At the TPSS level, neutral Ba on the Cd site (site 1 of 2) in As4 Ba1 Cd4 Sr1 in P-3m1, trigonal (pure-element reservoirs, 30-atom supercell) (remark: doubtful: it includes the strain energy of another functional's geometry) shows a defect formation enthalpy ΔHf of -0.3 eV. According to r2SCAN+D3(BJ), the (11-20) surface of Sn2GeSi in R3m (6.4 Å film, hydrogen-capped) (remark: doubtful: it includes the strain energy of another functional's geometry) has a surface formation energy with respect to the bulk and H2 molecules of 0.461 J m⁻². According to HSE06@PBE, the (11-20) surface of CuPt-ordered GaAlAs2 in R3m (4.0 Å film) has a computed minimum direct band gap of 2.556 eV. In the lab, Cs2SnI6 (Fm-3m) shows an ionisation energy of 5.92 eV (approximate value, X-ray photoelectron spectroscopy). At the r2SCAN level, a (111) slab of dicesium tin hexaiodide in Fm-3m, cubic (film thickness 20.0 Å) shows an ionization potential (IP) of 5.9 eV. Experimentally, GeSe (Pnma) has an electron affinity of 4.27 eV (ionisation energy less the band gap). At the rev-vdW-DF2 level, a sheet of alpha-GeSe in Pnma (2 layers) shows a conduction band minimum below the vacuum level of 3.7 eV. At the MACE-MPA-0 (machine-learned potential) level, Cd2 Mg1 S1 Se2 in P2_1, monoclinic shows a heat of formation of -0.9 eV per atom. According to LDA, a Si substitutional on B in a sheet of Al1 B1 N2 (substituted fraction x = 1/8) has a lattice parameter along the a axis of 2.792 Å, a unit-cell parameter b of 4.971 Å, a z_max − z_min of the atomic positions of 0.000 Å, an average nearest-neighbor distance at the 3-coordinate dopant site of 1.737 Å and a change in the in-plane area per atom of 2.144 %. At the PBEsol level, a neutral Ti vacancy in ZrTiN2 in Pmmn (32-atom cell) shows a N(E) within ~0.4 eV of EF of 0.373 states/eV per atom. According to PBEsol, an ultrathin sheet of Bi3 S1 Sb1 Se1 Te4 has a mixing energy relative to isostructural Bi3SbSe2Te4 and Bi3SbS2Te4 sheets of 1.117 meV atom⁻¹. According to PBE+D3(BJ), a Si substitutional on In (site 3 of 4) in In4 S1 Se3 in P3m1, trigonal (substituted fraction x = 1/16) (remark: doubtful) has a substitution energy E_sub of 1.3 eV. At the LDA level, a (100) slab of Ge1 Si3 Sn2 in Imm2, orthorhombic (4.1 Å film with H-terminated surfaces) shows a conduction band minimum below the vacuum level of 3.5 eV. At the MACE-MPA-0+D3(BJ) (machine-learned potential) level, Mg2LaTaO6 in R-3 shows a minimum optical phonon frequency ω_min at the Γ point (imaginary modes negative) of 68.32 cm⁻¹.